Simulation summary

| Crystal | Space group | System | lab value | Functional | Remark | Result |
|---|---|---|---|---|---|---|
| FePb4 | P4/mcc | - | - | PBEsol | - | electron spin polarization in an energy window around E$_F$ -19.77 %; ω$_{max}$(Γ) of the simulation cell 180.3 1/cm; largest single-site spin moment (m$_{max}$) 2.130 Bohr magnetons |
| tetragonal Sn$_2$Al$_4$IrCe | P4/mmm, No. 123 | - | - | LDA | - | electron spin polarization in an energy window around E$_F$ 63.42 %; largest single-site spin moment (m$_{max}$) 0.790 Bohr magnetons |
| cubic MnCrVGe | F$\bar{4}$3m, No. 216 | uniaxially strained by -3.6% along [110], zero transverse strain | - | WC | doubtful: differences from other cells or methods may come from unequal k-meshes, smearings or other settings | electron spin polarization in an energy window around E$_F$ -44.21 %; largest single-site spin moment (m$_{max}$) 1.105 Bohr magnetons; MAE per atom (> 0 for easy axis) -0.003 meV/atom; E$_{MCA}$/V (easy axis positive) -0.039 MJ/m³ |
| cubic VKCs$_2$Br$_6$ | Fm$\bar{3}$m, No. 225 | - | - | PBEsol | - | electron spin polarization in an energy window around E$_F$ 100 %; largest single-site spin moment (m$_{max}$) 1.865 Bohr magnetons |
| tetragonal Al$_5$CoPt$_4$ | P4/mmm, No. 123 | - | - | LDA | doubtful: the run may have ended in a false, metastable or unconverged electronic or spin state | electron spin polarization in an energy window around E$_F$ -5.15 %; largest single-site spin moment (m$_{max}$) 0.378 Bohr magnetons |
| monoclinic VTiMnO$_4$ | Cm, No. 8 | (010) biaxial strain, ε = +0.8% | - | PBEsol | - | electron spin polarization in an energy window around E$_F$ -57.93 %; largest single-site spin moment (m$_{max}$) 4.162 Bohr magnetons; strain energy per atom 1.117 meV/atom; mean biaxial stress (tension positive) 2.548 GPa |
| orthorhombic SnNiPt$_3$Co$_3$ | Amm2, No. 38 | - | - | r2SCAN | - | electron spin polarization in an energy window around E$_F$ -62.36 %; largest single-site spin moment (m$_{max}$) 1.977 Bohr magnetons |
| AgNi2VS4 | P-42m | +2% biaxial strain in the (001) plane | - | v2-sregTM | - | electron spin polarization in an energy window around E$_F$ -81.26 %; largest single-site spin moment (m$_{max}$) 0.644 Bohr magnetons |
| tetragonal Cu$_3$CrLa$_2$P$_4$ | P$\bar{4}$m2, No. 115 | - | - | PBEsol | - | electron spin polarization in an energy window around E$_F$ -5.44 %; largest single-site spin moment (m$_{max}$) 2.870 Bohr magnetons |
| Fe7InN2 | P4/mmm | - | - | r2SCAN | - | electron spin polarization in an energy window around E$_F$ -66.67 %; largest single-site spin moment (m$_{max}$) 2.949 Bohr magnetons |
| cubic chromic anhydride | Pm$\bar{3}$m, No. 221 | - | - | PBEsol | not the ground state | electron spin polarization in an energy window around E$_F$ 48.03 % |
| rhombohedral MnAgSe$_2$ | R3m, No. 160 | - | - | PBEsol | doubtful | electron spin polarization in an energy window around E$_F$ 21.71 % |
| TiNbCo5Ni | Pmm2 | - | - | r2SCAN | doubtful | electron spin polarization in an energy window around E$_F$ -88.84 %; largest single-site spin moment (m$_{max}$) 1.365 Bohr magnetons |
| BaFeGeO6 | P312 | on the lattice of BaRuGeO6 | - | r2SCAN | - | electron spin polarization in an energy window around E$_F$ 81.30 %; largest single-site spin moment (m$_{max}$) 2.528 Bohr magnetons |
| L12 trinickel aluminide | - | +1.6% axial strain in the [111] direction | unstrained Ni3Al (cubic Cu3Au type (L1_2), Pm-3m): ordered moment 0.075 μB (for Ni, magnetisation) | AM05 | doubtful: the run may have ended in a false, metastable or unconverged electronic or spin state | electron spin polarization in an energy window around E$_F$ -11.18 %; largest single-site spin moment (m$_{max}$) 0.093 Bohr magnetons |
| TiMoReSe6 | P3m1 | - | - | r²SCAN+rVV10 | doubtful | electron spin polarization in an energy window around E$_F$ 33.00 % |